Formula	Symmetry	Theory	Remark	Bulk over shear modulus	Longitudinal sound speed [km/s]	Transverse sound speed [km/s]	Mean sound speed [km/s]	Debye temperature [K]	Minimum lattice thermal conductivity [W/(m K)]	experiment
intermetallic Ni4PtCu4	I4/mmm	DFT-r2SCAN	metallic, and in good metals electrons carry most of the heat	2.58	5.09	2.57	2.88	381	1.1	-
Ag2CdSiSe2S2	Fmm2	DFT-r2SCAN	-	3.74	3.97	1.76	1.99	206	0.50	-
Ag5Al6	C2/m	DFT-r2SCAN	metallic, and in good metals electrons carry most of the heat	2.50	4.93	2.52	2.82	330	0.86	-
Sr2Pd5Cu5	Pmmm	DFT-r2SCAN	metallic, and in good metals electrons carry most of the heat	2.24	4.62	2.45	2.74	316	0.80	-
Ca2MnRh3	R-3m	DFT-r2SCAN	metallic, and in good metals electrons carry most of the heat	2.41	4.97	2.57	2.88	328	0.82	-
manganite (manganese(III) oxyhydroxide)	-	r2SCAN+U	-	1.54	6.88	4.06	4.50	655	2.0	-
spinel ZnCr2Se4	-	DFT-r2SCAN	-	2.08	4.83	2.61	2.92	315	0.74	-
C4H6O3	P21/c	r2SCAN+rVV10	-	1.66	4.03	2.33	2.59	381	1.2	-
Mg3MoN3 (magnesium molybdenum nitride)	Cmcm	DFT-r2SCAN	-	1.34	6.01	3.67	4.06	529	1.4	-
intermetallic Y2MgPt4Al3	P-4m2	DFT-r2SCAN	metallic, and in good metals electrons carry most of the heat	3.62	4.33	1.95	2.19	247	0.65	-
filled skutterudite SrRu4As12	-	DFT-r2SCAN	metallic, and in good metals electrons carry most of the heat	1.69	5.65	3.25	3.61	407	0.97	-
AgSbSe3	C2/m	r2SCAN+rVV10	metallic, and in good metals electrons carry most of the heat	3.84	2.93	1.29	1.45	145	0.34	-
Rb4Fe2O5	C2/c	r2SCAN+U	-	2.48	3.86	1.98	2.22	243	0.59	-
barium bromosilicate (Ba5SiO4Br6)	C2/c	r2SCAN+rVV10	-	2.03	3.54	1.93	2.15	214	0.46	-
LiFeO2	Pna21	r2SCAN+U	-	2.15	6.31	3.38	3.77	505	1.5	LiFeO2 (alloy, Fm-3m): Debye temperature = 592 K (calorimetric, T³ term of low-temperature heat capacity)
Y2FePt4Si3 (yttrium iron platinum silicide)	P-4m2	DFT-r2SCAN	metallic, and in good metals electrons carry most of the heat	3.83	4.58	2.02	2.28	263	0.72	-
Nb2NiRh	P4/mmm	DFT-r2SCAN	metallic, and in good metals electrons carry most of the heat	3.34	5.62	2.60	2.93	355	1.0	-
SrCa2Ga2Si2 (strontium calcium gallium silicide)	Immm	DFT-r2SCAN	metallic, and in good metals electrons carry most of the heat	1.26	5.61	3.48	3.84	393	0.83	-
intermetallic Ca6CuZn	I4/mmm	DFT-r2SCAN	metallic, and in good metals electrons carry most of the heat	1.72	4.26	2.44	2.71	252	0.50	-
thortveitite-type scandium pyrogermanate	-	DFT-r2SCAN	-	2.56	7.49	3.80	4.26	546	1.6	-
CuC10O2N2H8S2	P-1	r2SCAN+rVV10	-	2.25	3.37	1.78	1.99	270	0.80	-
NiMn2SnO6 (nickel manganese tin oxide)	P1	r2SCAN+U	-	2.44	6.87	3.53	3.96	534	1.6	-
Y4SnS2 (yttrium tin sulfide)	Cmcm	r2SCAN+rVV10	metallic, and in good metals electrons carry most of the heat	1.97	5.11	2.81	3.14	320	0.70	-
CeTm3S6 (cerium thulium sulfide)	P21/m	DFT-r2SCAN	-	2.11	4.61	2.48	2.77	290	0.66	-